crystal  symmetry  case  theory  result  experiment
Rh2InAl  Fm-3m  -  r2SCAN  magnetization M 0.00 Bohr magnetons per atom  -
orthorhombic Rb$_{2}$PbO$_{2}$F$_{2}$  Pbam, no. 55  -  r2SCAN  theoretical bandgap energy 1.81 eV  -
cubic SrZn$_{2}$  P4$_{3}$32, no. 212  -  r2SCAN  mean atomic volume 25.1 A^3/atom  SrZn2 (Imma): volume 24.28 Å³/atom (diffraction)
tetragonal Ti$_{5}$CrSi$_{4}$  P4/m, no. 83  no spin  r2SCAN  enthalpy of formation -0.69 eV/atom  -
HfBeSi  P63/mmc  -  PBE  shear modulus 118 GPa; Young's modulus E 280 GPa  -
KMg2InCl6  Pmn21  -  r2SCAN  mean atomic volume 24.3 A^3/atom  -
IrSbP  P21/c  -  r2SCAN+rVV10  enthalpy of formation -0.64 eV/atom  -
AlBO3  C2/c  no spin  PBE  enthalpy of formation -2.63 eV/atom  -
orthorhombic KCrBr$_{3}$  Pnma, no. 62  -  HSE06  enthalpy of formation -1.43 eV/atom  -
cubic FeRh$_{2}$Cu  Fm$\bar{3}$m, no. 225  -  r2SCAN  magnetization M 0.00 Bohr magnetons per atom  -
BeFeF5  C2/c  -  r2SCAN+U  volumetric mass density 2.96 g/cm^3; decomposition energy ΔE$_{d}$ (compound minus competing phases) 22 meV/atom  -
tetragonal MnFeO$_{4}$  I$\bar{4}$, no. 82  -  r2SCAN+U  magnetization M 0.50 Bohr magnetons per atom  -
LuPt6AgB2  P6/mmm  -  r2SCAN  shear modulus 57.3 GPa; Young's modulus E 157 GPa  -
MgMn4ZnAs4  I-42m  -  r2SCAN  volumetric mass density 4.84 g/cm^3; cohesive energy per atom 3.20 eV/atom  -
orthorhombic BiCuCr$_{2}$O$_{6}$  Imm2, no. 44  -  r2SCAN  volumetric mass density 7.50 g/cm^3; decomposition energy ΔE$_{d}$ (compound minus competing phases) 64 meV/atom; cohesive energy per atom 4.72 eV/atom; DOS at the Fermi level 0.28 per eV per atom  -
triclinic Rb$_{3}$Mo$_{7}$S$_{14}$Cl$_{3}$  P1, no. 1  -  r2SCAN+rVV10  magnetization M 0.00 Bohr magnetons per atom  -
monoclinic Tl$_{2}$NiMnO$_{6}$  P2$_{1}$/c, no. 14  -  r2SCAN+U  magnetization M 0.50 Bohr magnetons per atom  -
monoclinic CaPdO$_{2}$  C2/m, no. 12  -  r2SCAN+rVV10  mean atomic volume 12.9 A^3/atom  -
orthorhombic Ba$_{2}$MnAs$_{2}$  Ibam, no. 72  -  r2SCAN  magnetization M 0.00 Bohr magnetons per atom  -
hexagonal RbGe$_{3}$NbO$_{9}$  P$\bar{6}$c2, no. 188  -  r2SCAN  mean atomic volume 15.8 A^3/atom  volume 15.52 Å³/atom (diffraction)
monoclinic RbMnFeS$_{3}$  C2/m, no. 12  -  r2SCAN+rVV10  volumetric mass density 3.39 g/cm^3; cohesive energy per atom 4.11 eV/atom  -
orthorhombic RhTeCl  Pmmn, no. 59  -  r2SCAN+rVV10  volumetric mass density 6.33 g/cm^3; decomposition energy ΔE$_{d}$ (compound minus competing phases) 56 meV/atom; cohesive energy per atom 3.86 eV/atom; DOS at the Fermi level 0.20 per eV per atom  -
Cs2PdI6  Fm-3m  gap: HSE06, wavelength: 589, thickness: 500  an independent-particle absorption spectrum (r2SCAN, shifted to HSE06's gap)  theoretical blueshift of the optical absorption onset from the electronic band gap 0.60 eV; spread in the absorption edge across light polarizations 0.00 eV; linear absorption coefficient at a wavelength of 589 nm 45.80 per μm; maximum theoretical power conversion efficiency (PCE) of a solar absorber layer 500 nm thick 14.1 %; index of refraction at 589 nm 1.86; birefringence at 589 nm 0.000  -
tetragonal Li$_{2}$MnCl$_{4}$  I4/mmm, no. 139  -  r2SCAN+U+rVV10  enthalpy of formation -1.86 eV/atom  -